DFT results

| Formula | Space group | Method | Cell volume per atom [Å³/atom] | measured |
|---|---|---|---|---|
| Zr-Nb-Ga-Sn compound Zr2Nb3Ga3Sn | P6_3/mcm | GGA-PBE | 18.7 | - |
| Li14Al2Si3 (lithium aluminum silicide) | R3m | GGA-PBE | 15.2 | - |
| AgInTe (silver indium telluride) | P4/nmm | r²SCAN | 28.9 | - |
| cotunnite-type PbBr2 | Pnma | r²SCAN | 31.6 | volume = 30.34 Å³/atom (diffraction) |